Simulation summary

According to AK13, Na₂KP in Pmmn, orthorhombic ((001) biaxial strain, ε = -0.75%) has a calculated band gap of 3.15 eV.
According to r2SCAN-L, SbInSe₃ in P2₁/m, monoclinic has a formation energy from the elements of -0.45 eV per atom.
At the r²SCAN level, Mg₅SSe₄ in R3m, rhombohedral shows an average volume per atom of 25.5 A^3/atom.
At the r²SCAN level, Hg₂SrSi₂ in I4/mmm, tetragonal shows a frequency of the lowest Γ-point optical mode (negative values denote imaginary frequencies) of -39.33 cm^-1.
According to HSE, RuTiSr₂O₆ in I4/m, tetragonal (at 20 GPa) has a calculated band gap of 0.00 eV.
At the PBEsol+SOC level, rock-salt SrO in Fm-3m (+2.25% uniaxial strain along [001], other dimensions held) shows a calculated band gap of 3.16 eV. Experimentally, unstrained SrO (Fm-3m) has a band gap of 5.7 eV.
According to PET-OMat-S (machine-learned potential), Al₃GaP₂As₂ in Amm2, orthorhombic has an average volume per atom of 22.2 A^3/atom.
According to PET-MAD-S 1.6 (machine-learned potential), Hg₄S₂SeTe in I4̄2m, tetragonal has a frequency of the lowest Γ-point optical mode (negative values denote imaginary frequencies) of 25.80 cm^-1.
At the r²SCAN level, HfO2 in P42/nmc (at 7.5 GPa) shows a frequency of the lowest Γ-point optical mode (negative values denote imaginary frequencies) of 114.9 cm^-1.
At the HSE level, low cristobalite (SiO₂) ((001) biaxial strain, ε = +1%) shows a calculated minimum direct energy gap of 7.349 eV. As measured, unstrained SiO2 (P42/mnm) has an optical gap of 8.75 eV (single crystal, 290 K, optical absorption threshold).
At the GGA-PBEsol level, CdAuNiSr in R3m, rhombohedral shows a frequency of the lowest Γ-point optical mode (negative values denote imaginary frequencies) of 69.91 cm^-1.
At the PET-OMat-S (machine-learned potential) level, Mg₂BaO₃ in Immm, orthorhombic ((100) biaxial strain, ε = +0.8%) shows an average volume per atom of 13.9 A^3/atom.
At the CHGNet 0.3.0 (machine-learned potential) level, W₂BaK₂O₈ in R3̄m, rhombohedral shows a B_0 of 21 GPa.
According to LDA, Ta2Ru2IrCo3 in C2/m has a density of states within about 0.2 eV of the Fermi energy of 1.012 states/eV per atom.
At the PBEsol+D3(BJ) level, Rb₄CsF₅ in C2/m, monoclinic shows an electron band mass of 0.43 m_e.
According to TM, VCu₂AuSe₄ in P4̄2m, tetragonal (keeping the AgCu₂VSe₄ lattice) has a calculated minimum direct energy gap of 1.091 eV.